Simulation summary

With PET-OMAD-S (machine-learned potential), we obtain for GaVC2 (space group P3m1) (+2% biaxial strain in the (0001) plane) a volume per atom of 12 Å^3/atom. In experiments on MgGeO3 (R-3), the volume is 9.67 Å³/atom (diffraction). With optB88-vdW, we obtain for ilmenite-type MgGeO3 (space group R-3, No. 148) a volume per atom of 10 Å^3/atom.